Computed values

r²SCAN+U fit to orders run on nickel(III) fluoride (NiF3) (R-3, no. 148) finished: magnon bandwidth by the fit to orders = 38 meV, Curie-Weiss temperature by the fit to orders = 99 K, spin-wave stiffness by the fit to orders = 142 meV Å²
r2SCAN run on Th3MnSb4N2 (P4mm) finished: volume = 24.7 Å³/atom
r2SCAN run on CrPS3 (P31m, no. 157) finished: energy of formation = -0.58 eV/atom
r²SCAN+rVV10 run on TlCo2AlO6 (C2/m, no. 12) finished: shear modulus = 69 GPa, Young's modulus = 177 GPa
r2SCAN run on karrooite (magnesium dititanate) (Cmcm, no. 63) finished: electronic permittivity by r2SCAN = 4.70
r²SCAN+U run on K2MnTeO6 (P-6m2, no. 187) finished: volume = 13.2 Å³/atom
HSE06 run on TiNF (P4/nmm) finished: energy of formation = -2.39 eV/atom
r²SCAN+rVV10 run on LaRhSe (P2_13, no. 198) finished: volume = 22.7 Å³/atom
rev-vdW-DF2 run on anti-PbCl2-type caesium selenide finished: density = 4.42 g/cm³, energy above competing phases = -155 meV/atom; vs observed: Cs2Se (phase not stated): density = 4.39 g/cm³ (pycnometric)
r2SCAN run on NaMgN (P2_13, no. 198) finished: energy of formation = -0.39 eV/atom
r2SCAN run on CuFeO(AsO4) (Pnnm) finished: largest atomic moment = 3.61 μB, magnetisation = 0.00 T, lead of parallel spins over the best other order = -20 meV per magnetic atom
PBE run on NaMnCrCl6 (P-31c) finished: largest atomic moment = 4.35 μB, magnetisation = 0.47 T, lead of parallel spins over the best other order = 5 meV per magnetic atom
r²SCAN+rVV10 run on LiNbO3-type magnesium metatitanate finished: density = 3.95 g/cm³, energy above competing phases = 21 meV/atom, cohesive energy = 6.33 eV/atom; vs observed: MgTiO3 (hexagonal, R-3): density = 4 g/cm³ (approximate)
r²SCAN+rVV10 run on HfZr4Sb4 (Cmcm, no. 63) finished: volume = 21.9 Å³/atom
r2SCAN run on scandium(III) oxide (Sc2O3) (R-3c, no. 167) finished: density = 3.92 g/cm³, cohesive energy = 7.14 eV/atom; vs observed: Sc2O3 (Ia-3): cohesive energy = 7.03 eV per atom (with the zero-point motion left in, extrapolated to 0 K, from enthalpies of formation and atomisation); Sc2O3 (cubic, Ia-3): density = 3.86 g/cm³ (293 K)
PBEsol run on CsAuS3 (P2_1/m, no. 11) finished: energy of formation = -0.47 eV/atom